Simulation summary

## ordered HgS₀.₅Te₀.₅ [R3̄m, No. 166], at 3 GPa
DFT (r2SCAN) results
electronic density of states near the Fermi level (within about 0.2 eV): 0.460 states/eV per atom
average band velocity magnitude at EF: 6.190 10⁵ m/s

## NbSSe, two-dimensional structure
MACE-MPA-0 (machine-learned potential) results
wavenumber of the lowest-lying optical phonon at the Brillouin zone centre (negative if imaginary): 136.5 cm^-1

## ZrAgTeSe [R3m, No. 160]
DFT (PBE) results
remark: doubtful: it includes the strain energy of another functional's geometry
heat of formation: -0.6 eV per atom

## SnTiO₂Se [Pmm2, No. 25]
DFT (PBE) results
volume per atom: 19 Å³/atom

## TaNbCo6 [P-6m2]
DFT (PBEsol) results
volume per atom: 12 Å³/atom

## ordered Sn₀.₂₅Si₀.₇₅O₂ [P2/m, No. 10], under biaxial strain of +1.6% in the (001) plane
rigid-ion Morse (force field) results
ΔE vs. the undeformed cell: 6.480 meV per atom
mean in-plane stress (negative in compression): 6.941 GPa

## Ni₄N [R3̄m, No. 166]
SevenNet-0 (machine-learned potential) results
remark: without LO-TO splitting
highest phonon wavenumber at q = 0 (without LO–TO splitting): 452 cm^-1

## Ti₆SnSb [P6̄m2, No. 187], at 7.5 GPa
DFT (PBE) results
volume per atom: 17 Å³/atom

## RhNiCuAl₃ [Amm2, No. 38]
PET-OMat-S (machine-learned potential) results
volume per atom: 13 Å³/atom

## LaIrGe₃ [I4mm, No. 107]
rSCAN results
electronic density of states near the Fermi level (within about 0.2 eV): 0.275 states/eV per atom

## InAlPI [P4mm, No. 99]
SCAN results
electronic density of states near the Fermi level (within about 0.2 eV): 0.341 states/eV per atom
average band velocity magnitude at EF: 5.876 10⁵ m/s

## SnIn₂GeO₆ [R3, No. 146]
MS2 results
remark: doubtful: it includes the strain energy of another functional's geometry
heat of formation: -1.6 eV per atom

## ordered W₀.₅Mo₀.₅S₂ [P6̄m2, No. 187], at 1 GPa
SevenNet-0+D3(BJ) (machine-learned potential) results
wavenumber of the lowest-lying optical phonon at the Brillouin zone centre (negative if imaginary): 31.20 cm^-1

## ordered Mg₀.₅Cd₀.₅S [P3m1, No. 156]
HSE06@PBE results
calculated bandgap energy: 2.8 eV

## ZrTaSiGe [Pmm2, No. 25]
DFT (PBEsol) results
a-axis length: 3.724 Å
b: 7.640 Å
cell parameter along the c axis: 4.773 Å
density: 9.119 g/cm3
average nearest-neighbor distance: 2.652 Å
smallest first-neighbour distance of zirconium: 2.708 Å

## zinc blende ScN
DFT (PBE) results
static dielectric constant: 13
experimental value: ScN (Fm-3m): static permittivity 29.5 (film, spectroscopic ellipsometry)